DFT results

When hexagonal ZnYAsO (P6₃mc) is calculated with hybrid DFT (HSE06), the calculated energy gap is 1.96 eV. In experiments on ZnYAsO (P4/nmm), the band gap is 1.9 eV (optical).
We ran hybrid DFT (HSE06) on triclinic V₁₆Sn₄O₄₇Se (P1) and found that its calculated energy gap is 2.75 eV.
We ran DD-RSH-CAM with spin-orbit coupling on orthorhombic Al₂CuPN₄ (Pmn2₁) and found that its calculated energy gap is 4.88 eV.
When K3BiO (Cm) is calculated with hybrid DFT (HSE06), the calculated energy gap is 1.24 eV.
When rhombohedral Hf₃ScCsN₅ (R3m) is calculated with DFT (r2SCAN), the calculated energy gap is 0.00 eV.
We ran DFT (r2SCAN) on tetragonal SnTiSr₂N₄ (I4̄) and found that its calculated energy gap is 2.86 eV.
When orthorhombic Re₂ZnN₄ (Pnnm) is calculated with hybrid DFT (HSE06), the calculated energy gap is 1.03 eV.
When triclinic Sn₃K₂O₇ (P1̄) is calculated with hybrid DFT (HSE06), the calculated energy gap is 4.10 eV.
When hexagonal MoMgN₂ (P6₃/mmc) is calculated with HSEsol, the calculated energy gap is 1.23 eV.
We ran hybrid DFT (HSE06) on triclinic Ag₂Te₃O₈ (P1̄) and found that its calculated energy gap is 2.78 eV.
When orthorhombic AuBiO₂ (Pnma) is calculated with HSE06 with spin-orbit coupling, the calculated energy gap is 1.61 eV.
We ran hybrid DFT (HSE06) on hexagonal V₂MnS₃ (P6₃/mcm) and found that its calculated energy gap is 2.87 eV.
We ran hybrid DFT (HSE06) on orthorhombic calcium manganese oxide (Pnma) and found that its calculated energy gap is 2.64 eV. Experimentally, it has an optical gap of 1.55 eV (at room temperature, from the onset of optical conductivity).
We ran hybrid DFT (HSE06) on tetragonal SnGeSiO₆ (P4₂nm) and found that its calculated energy gap is 4.13 eV.
We ran hybrid DFT (HSE06) on K12Mg11AlTe12SCl11 (P1) and found that its calculated energy gap is 3.37 eV.
We ran hybrid DFT (HSE06) on orthorhombic MgLi₅NaTe₄ (Pmmn) and found that its calculated energy gap is 3.37 eV.